MgZn4S5 (space group R3m) | PBEsol | average volume per atom: 20 A^3/atom
Al, starting from cubic close packing | PBE | second-order elastic constant C44: 31.82 GPa [experimental value: C44 28.3 GPa (at room temperature, on a single crystal)]
orthorhombic Au2ClI (space group #38) | rev-vdW-DF2 | DOS within ~0.2 eV of E_F: 0.152 states/eV per atom | mean magnitude of the group velocity on the Fermi surface: 4.754 10⁵ m/s
TiSe2, 2D form, -0.5% in-plane biaxial strain | PBEsol | E_vac − E_F: 5.3 eV
monoclinic SnGe3Te4 (space group #8), under biaxial strain of +2.4% in the (001) plane, other dimensions fixed | SCAN | m_e*: 0.21 m_e
orthorhombic Fe2Co2PtNi3 (space group #25) | PBE | DOS within ~0.2 eV of E_F: 0.742 states/eV per atom | spin polarization P close to the Fermi level: -58.16 % | max. atomic spin moment m_s: 2.981 μ_B
zinc-blende CdSe (space group F-43m), +1% biaxial strain in the (001) plane | MACE-MPA-0 (machine-learned potential) | strain energy: 0.606 meV per atom | mean in-plane stress σ_∥ (positive = tensile): 0.321 GPa
orthorhombic VMn3O8 (space group #47), under biaxial strain of +1.5% in the (010) plane, other dimensions fixed | LDA | calculated band-gap energy: 0.0 eV
orthorhombic In7P3Sb4 (space group #44), uniaxial strain ε = +0.5% along [100] | PBE | average volume per atom: 32 A^3/atom
Pb3ZrNb2O9 (space group P4mm), +1.6% uniaxial strain along [001], other dimensions held | PBE | DOS within ~0.4 eV of E_F: 0.296 states/eV per atom
rhombohedral ScAl3O6 (space group #146) | WC | m_e*: 2.46 m_e
MgZrN2 (space group R-3m) | PBEsol (remark: without LO-TO splitting) | maximum zone-center phonon frequency (no LO-TO splitting): 627 cm-1
h-BN, (0001)-plane biaxial strain: -1% | PBE | calculated band-gap energy: 3.6 eV [experimental value: unstrained BN (hexagonal, P63/mmc): band gap 6.4 eV (approximate)]
monoclinic In3AlP2As2 (space group #8) | PBEsol | min. In–1NN distance: 2.536 Å | longest In bond length in the first coordination shell: 2.620 Å
cubic K3Bi | LDA | G_VRH: 8.68 GPa | Young's modulus (Voigt–Reuss–Hill average): 22.15 GPa | second-order elastic constant C11: 20.65 GPa | second-order elastic constant C12: 14.36 GPa | second-order elastic constant C44: 16.62 GPa
In5GaSb6 (space group C2/m), at 0.5 GPa | r2SCAN | lattice constant a: 13.29 Å | cell parameter along the b axis: 6.054 Å | length of lattice vector c: 8.600 Å | volumetric mass density: 6.975 g/cm^3 | average nearest-neighbor distance ⟨d_NN⟩: 2.954 Å | min. Sb–1NN distance: 2.872 Å
Pd2Au (space group Cmcm), at 2 GPa | optB88-vdW | DOS within ~0.2 eV of E_F: 1.228 states/eV per atom
trigonal Pt2SSe2Te (space group #156) | LDA | DOS within ~0.2 eV of E_F: 0.535 states/eV per atom
monoclinic Ga2AlSb3 (space group #6), uniaxial strain ε = -1% along [001] | PET-OMat-S (machine-learned potential) | average volume per atom: 30 A^3/atom
tetragonal K2TaNbO6 (space group #123), under an applied pressure of 2 GPa | PBEsol | calculated band-gap energy: 1.6 eV [experimental value: KTa0.5Nb0.5O3 (alloy) at ambient pressure: band gap 3.6 eV]
monoclinic GeC3O8 (space group #5), under biaxial strain of +4.5% in the (001) plane, other dimensions fixed | LDA | calculated band-gap energy: 4.1 eV
CuIn2 (space group I4/mmm) | PBEsol | formation energy per atom: 0.1 eV atom⁻¹
trigonal Ba3ZrSn2O9 (space group #164) | r2SCAN | formation energy per atom: -2.9 eV atom⁻¹
AgNiIn2 (space group Pmm2), at 16 GPa | r2SCAN | DOS within ~0.2 eV of E_F: 0.344 states/eV per atom | mean magnitude of the group velocity on the Fermi surface: 7.937 10⁵ m/s